* TaNb2C3 (Immm), +0.5% biaxial strain in the (001) plane: GGA-PBEsol V/N 11.1 Å^3/atom
* MoAu7 (Im-3m): revPBE V/N 18.5 Å^3/atom
* CuNi4FeS8 (F-43m): GGA-PBEsol V/N 14.5 Å^3/atom
* rock-salt tin antimonide (Fm-3m): SCAN V/N 28.7 Å^3/atom [expt.: volume 28.79 Å³/atom (diffraction)]